Calculated properties

We ran r2SCANh on potassium fluoride (KF) (F-43m) and found that its calculated bandgap is 6.71 eV. In experiments on KF (Fm-3m), the band gap is 11.0 eV. We ran r²SCAN on intermetallic MgPdPtCu (I4/mmm) and found that its B_0 is 151 GPa. When lithium indium molybdenum sulfide (LiInMo4S8) (F-43m) is calculated with r²SCAN, the ΔH_f is -0.93 eV atom⁻¹. When Li2CuScO4 (I-4m2) is calculated with r²SCAN, the elastic shear modulus is 90 GPa and the modulus of elasticity is 222 GPa. When phenakite (beryllium orthosilicate) is calculated with r2SCAN0, the average volume per atom is 8.7 Å^3/atom. When Be2SiO4 (R-3) is measured, the volume is 8.82 Å³/atom (diffraction). We ran HSE06 on PbGeTe2 (R3m) and found that its calculated bandgap is 1.06 eV. When MgSn2WO6 (R3m) is calculated with r2SCAN+rVV10, the ΔH_f is -2.06 eV atom⁻¹. We ran r²SCAN on BaRu2B2 (Fddd) and found that its average volume per atom is 16.0 Å^3/atom. We ran HSE06 on RbLu(SO4)2 (P-3m1) and found that its calculated minimum direct energy gap is 7.46 eV. When HfPdSb (Pnma) is calculated with r²SCAN, the net magnetic moment μ is 0.00 μ_B/atom. When nickel vanadium oxide (Ni5V2O10) (C2/m) is calculated with r2SCAN+rVV10, the net magnetic moment μ is 0.00 μ_B/atom. When cesium hafnium oxide (Cs4Hf5O12) (P-3m1) is calculated with r2SCANh, the calculated minimum direct energy gap is 5.25 eV, the calculated E_g (with SOC) is 5.19 eV, the mass density is 8.36 g/cm3 and the E_hull (compound itself excluded from the hull) is 82 meV atom⁻¹.